1. IrMn (P4/mmm), +1.2% (001) biaxial strain: DFT (PBEsol) average DOS within approximately ±0.4 eV of the Fermi level 1.000 states/eV per atom, maximum site-projected spin moment 2.210 μB, strain-induced change in total energy 4.422 meV per atom, average in-plane stress (tensile positive) 4.864 GPa
2. LiMnAs (P4/nmm): DFT (PBEsol) magnetic moment 0.00 μB/atom
3. BaVO₂S (Pmm2), +2.25% [010] uniaxial strain: DFT (PBE) V/N 17.8 Å³ per atom
4. VPtTe4 (P2/m), -1.5% biaxial strain in the (100) plane: PBE+D3(BJ) maximum first-shell Te–neighbour separation r_max 2.734 Å, out-of-plane strain normal to (100) 1.898 %
5. 6H-SiC (P63mc), started as P63mc (form 2): DFT (PBE) formation energy from the elements -0.27 eV atom⁻¹ [experiment: formation enthalpy = -65.2 kJ/mol (6H, 298 K)]
6. Rh (Fm-3m): DFT (PBEsol) average DOS within approximately ±0.2 eV of the Fermi level 1.306 states/eV per atom, Fermi velocity averaged over the Fermi surface 6.115 10⁵ m/s, isotropic shear modulus μ (Hill approximation) 172.5 GPa, Young's modulus (Voigt–Reuss–Hill average) 432.2 GPa, elastic constant C11 464.3 GPa, elastic constant C12 205.1 GPa [experiment: shear modulus = 150 GPa (fcc, 293 K), Young's modulus = 379 GPa (293 K, low reliability), C11 = 413 GPa (single crystal), C12 = 194 GPa (single crystal)]
7. vacancy-ordered double perovskite Cs₂ZrI₆, +0.8% (001) biaxial strain: PET-OMAD-S (machine-learned potential) V/N 42.6 Å³ per atom
8. CuSn₃O₄ (P4mm), +3% (001) biaxial strain: rev-vdW-DF2 a-axis length 3.960 Å, cell parameter along the c axis 8.751 Å, crystallographic density Dx 5.853 g cm⁻³, avg. NN distance rNN 2.170 Å, shortest O nearest-neighbour distance 2.001 Å, maximum first-shell O–neighbour separation r_max 2.291 Å
9. HfZrO₄ (P-4m2), shear strain of +3.6% between the [001] and [110] directions: GW (G0W0 from PBE) computed direct band gap 6.031 eV
10. SnGeSi₄ (P-1): DFT (PBEsol) V/N 22.5 Å³ per atom
11. Hf3NbO8 (Pmm2): DFT (r2SCAN) (remark: doubtful) average DOS within approximately ±0.4 eV of the Fermi level 0.310 states/eV per atom
12. beta-TeO₃, at p = 15 GPa: PBE+D3(BJ) V/N 10.9 Å³ per atom [experiment: TeO3 (R-3c) at ambient pressure: volume = 11.27 Å³/atom (diffraction)]